Simulation summary

At the PBE+D2 level, CoMnOS (No. 8) shows a largest spin moment on one atom of 3.614 μB.

According to PBE, Ni12Y2As7 (No. 174) has a largest spin moment on one atom of 0.000 μB.

According to PBE, Ca2LaFeO6 (R-3) (-1.2% biaxial strain in the (0001) plane) has a largest spin moment on one atom of 2.325 μB, an energy relative to the unstrained cell of 3.387 meV/atom and a mean in-plane stress, positive in tension of -3.368 GPa.

At the r²SCAN level, beta-quartz-type ferric orthophosphate (remark: not the ground state) shows a largest spin moment on one atom of 4.106 μB and an energy relative to the P3121 structure of 20.21 meV/atom. Measurements on FePO4 (Pnma) find an ordered moment of 4.15 μB (for Fe, at 2 K, by neutron diffraction, on a powder).

According to r²SCAN, OsTaLi2O6 (No. 146) has a largest spin moment on one atom of 1.386 μB.

At the PBEsol+U level, ZnMnSb2O7 (No. 5) shows a largest spin moment on one atom of 4.145 μB.

At the PBE level, Ag3Ni4Ca2 (No. 63) shows a largest spin moment on one atom of 0.200 μB.

According to PBE, Al8Fe4La (No. 139) has a largest spin moment on one atom of 1.570 μB.